Computed values

1. zirconium trisulfide (ZrS3) (Cmcm), at p = 4.5 GPa: rMS-RPBEl (remark: doubtful) hole conductivity effective mass (directional harmonic mean) 1.553 m₀; vs lab value: ZrS3 (P21/m) at ambient pressure: hole mass = 0.49 m_e (along a, nano-ARPES)
2. HgZn4SeTe4 (Cm): DFT (PBEsol) hole conductivity effective mass (directional harmonic mean) 0.381 m₀